PBE+D3(BJ) gives a two-dimensional crystal of CaNiPI [R3m, rhombohedral] (1L) (remark: doubtful) an electron work function of 5.35 eV.

AM05+U predicts that HfW2TiO8 [Pmmm, orthorhombic] has a D(E) averaged from about 0.4 eV below to about 0.4 eV above E_F of 0.602 states/eV per atom.

LDA gives InGe2NbO8 [I-4m2, tetragonal] (remark: doubtful: it includes the strain energy of another functional's geometry) a ΔH_f of -2.19 eV atom⁻¹.

SCAN predicts that a two-dimensional crystal of rhombohedral tungsten(IV) sulfide (1L) has an ionization potential of 5.92 eV. Measurements on WS2 (R3m) find an ionisation energy of 5.74 eV (film, 1 layer).

r²SCAN gives Sc4Al3N7 [R-3m, rhombohedral] a ΔH_f of -1.82 eV atom⁻¹.

HSE gives a (100) slab of matlockite (PbFCl) [P4/nmm, tetragonal] (6.1 Å thick) a computed E_g^dir of 4.550 eV. Measurements on bulk PbFCl (P4/nmm) find a band gap of 5.2 eV (single crystal, reflection spectroscopy).

PW91 predicts that a (010) slab of YScInN3 [Imm2, orthorhombic] (9.5 Å thick) has a computed E_gap of 1.24 eV.

vdW-DF-C09 gives neutral antisite lanthanum on the molybdenum sublattice in lanthanum molybdenum sulfide [R-3, rhombohedral] (30-atom supercell, elemental reference states) (remark: doubtful: it includes the strain energy of another functional's geometry) an energy of formation of -0.05 eV.

PBE+D3(BJ) predicts that a neutral Hg vacancy in hexagonal HgO [P3121] (24-atom cell) has a computed maximum bandgap in the neighbourhood of the Fermi energy of 0.721 eV and a computed energy gap between occupied and unoccupied states of 0.139 eV. Measurements on undoped HgO (montroydite, Pnma) find a band gap of 1.9 eV.

GGA-PBEsol gives a film with its surfaces parallel to the (110) planes of indium monoarsenide (around 11 angstroms thick, outermost arsenic swapped out for nitrogen) an electron work function of 4.58 eV.

GGA-PBEsol gives the neutral thallium vacancy (next to 3 P and 1 Sb) in Tl3Al3P3SbAs2 [P31m, trigonal] (36 atoms per supercell) a total magnetic moment per cell of 1.043 Bohr magnetons and a largest local spin magnetic moment μ_spin of 0.218 Bohr magnetons.

GGA-PBE predicts that a (010) slab of IrPtGeSi [P21/m, monoclinic] (3.7 Å thick) has an electron work function of 4.61 eV.

WC gives neutral antisite arsenic on the phosphorus sublattice in Al3PAs2 [P3m1, trigonal] (24-atom supercell, elemental reference states) an energy of formation of 0.27 eV.

GGA-PBE gives a (0001) slab of dhcp copper (4.2 Å thick) a D(E) averaged from about 0.2 eV below to about 0.2 eV above E_F of 0.348 states/eV per atom.

PET-MAD-S 1.6 (machine-learned potential) predicts that the (110) surface of B2 PdCu [Pm-3m] (6.3 Å film) has a surface energy of 1.65 J/m^2.

GGA-PBE predicts that a neutral Si-on-Co antisite in fluorite-type CoSi2 [Fm-3m] (24-atom cell) has an average outward relaxation of the first-neighbor shell around the defect of 0.143 angstrom and a maximum host-atom displacement Δr_max of 0.143 angstrom.

LDA predicts that a neutral interstitial fluorine atom in alpha-lithium aluminium oxide [R-3m, rhombohedral] (28-atom supercell, elemental reference states) has an energy of formation of 2.23 eV.

PBE+D3(BJ) predicts that a sulfur substitutional on bromine (1-fold site) in titanium(IV) bromide [C2/c, monoclinic] (6.25% S substitution) has a length of lattice vector a of 11.96 angstrom, a b of 7.608 angstrom, a lattice constant c of 6.316 angstrom, an average distance from the dopant site to its nearest neighbor of 2.193 angstrom and a relative change in volume per atom of -1.220 %.

LDA predicts that the neutral selenium vacancy (4-fold site) in GaTa4Se8 [F-43m, cubic] (26-atom supercell, elemental reference states) (remark: doubtful: it includes the strain energy of another functional's geometry) has an energy of formation of 3.20 eV.

PW91 gives WZ gallium monoarsenide a volume of 23.9 Å³/atom. When GaAs (F-43m) is measured, the volume is 22.59 Å³/atom (diffraction).

GGA-PBEsol predicts that vanadium(IV) sulfide [P42/mnm, tetragonal] has a length of lattice vector a of 5.659 angstrom, a lattice constant c of 3.125 angstrom, a density of 3.818 g/cm^3, an average distance from each atom to its closest neighbor of 2.273 angstrom and a closest atom–atom distance of 2.273 angstrom.

GGA-PBE gives a (100) slab of NaAlGe [P4/nmm, tetragonal] (10.5 Å thick) a surface energy of 0.55 J/m^2.

PBE+D3(BJ) gives a sulfur substitutional on chlorine (site 4 of 4) in HfTiCl8 [P2, monoclinic] (site fraction 1/24) a total magnetic moment per cell of 1 Bohr magnetons and a largest local spin magnetic moment μ_spin of 0.499 Bohr magnetons.

PBE+D3(BJ) predicts that a two-dimensional crystal of ZrSSe [P3m1, trigonal] (3 layers thick) (remark: doubtful) has an EA of 5.30 eV.

GGA-PBEsol gives a neutral S vacancy (site 1 of 3) in Zn2SSe [P3m1] (48-atom cell, from the pure elements) an energy of formation of 3.66 eV.

r²SCAN gives NiAs-type vanadium monophosphide (remark: doubtful) a Fermi velocity averaged over the Fermi surface of 2.420 10⁵ m/s.

GGA-PBE gives a (11-20) slab of R8 germanium (7.5 Å layer with hydrogen surface passivation) an ionization potential of 4.67 eV.

MACE-MPA-0+D3(BJ) (machine-learned potential) predicts that Zn2InAl2GaO8 [Cm, monoclinic] has a volume of 10.9 Å³/atom.

PET-OMAD-S (machine-learned potential) predicts that the (100) surface of MnP-type PtGe [Pnma] (5.7 Å film) has a surface energy of 1.45 J/m^2.

GGA-PBEsol gives Be2TeSe [P-4m2, tetragonal] an electron band mass of 0.32 m_e.

GGA-PBEsol predicts that a (100) slab of TaWO4 [Cmmm, orthorhombic] (10.5 Å thick) has a surface energy of 1.59 J/m^2.

r²SCAN gives a (11-20) slab of Zr2CN [R-3m, rhombohedral] (9.8 Å thick) a surface energy of 3.19 J/m^2.